{"compound": "AlAgMgSe3", "space_group": "Cm", "method": "r2SCAN meta-GGA", "V/N [Å³/atom]": 25.2}
{"compound": "C2H6Br2SSe", "space_group": "P21/c", "system": "external pressure of 1.5 GPa", "method": "GW (G0W0@r²SCAN)", "calculated direct gap Eg,dir [eV]": 4.092}
{"compound": "Pt2GeSi2", "space_group": "P63/mmc", "method": "BEEF-vdW", "V/N [Å³/atom]": 17.1}
{"compound": "PbZn3Te4", "space_group": "P-43m", "method": "HSE06 hybrid DFT", "V/N [Å³/atom]": 33.4}
{"compound": "Rh6VNb", "space_group": "P-6m2", "method": "MACE-MPA-0 (machine-learned potential)", "bulk modulus [GPa]": 255}
{"compound": "Fe3PuB2", "space_group": "P6/mmm", "method": "MS-PBEl", "remark": "doubtful", "V/N [Å³/atom]": 10.6}
{"compound": "CdCuNaS2", "space_group": "P3m1", "system": "external pressure of 4.5 GPa", "method": "r2SCAN meta-GGA", "remark": "doubtful", "hole effective mass mh* harmonically averaged over directions [m0]": 0.378}
{"compound": "ordered In0.2Ga0.8As", "space_group": "Cm", "method": "mBJ", "calculated direct gap Eg,dir [eV]": 1.181, "experiment": "In0.2Ga0.8As (alloy, F-43m): band gap = 1.13 eV (film, 300 K, direct; epitaxial single crystal on (100) GaAs, n = 1e17-1e18 cm-3, electroreflectance)"}
{"compound": "BaSrSe2O8", "space_group": "P-3m1", "method": "r2SCAN meta-GGA", "mass per unit volume [g/cm^3]": 3.783, "mean nearest-neighbour (NN) spacing [angstrom]": 1.816, "cell length a [angstrom]": 5.672, "c-axis lattice parameter [angstrom]": 8.050, "Se-site bond length averaged over the 4 nearest neighbours [angstrom]": 1.650}
{"compound": "gamma-CuTi", "method": "PBEsol+D3(BJ)-ATM", "V/N [Å³/atom]": 13.3, "experiment": "volume = 14.22 Å³/atom (diffraction)"}
{"compound": "MgBe4Te5", "space_group": "I-4m2", "method": "DFT (PBEsol)", "optical extinction coefficient at a wavelength of 193 nm": 2.693}
{"compound": "PbPdI6", "space_group": "R-3m", "system": "-0.75% (0001) biaxial strain", "method": "r²SCAN-L", "strain energy [meV atom⁻¹]": 0.331, "average in-plane stress (tensile positive) [GPa]": -0.125}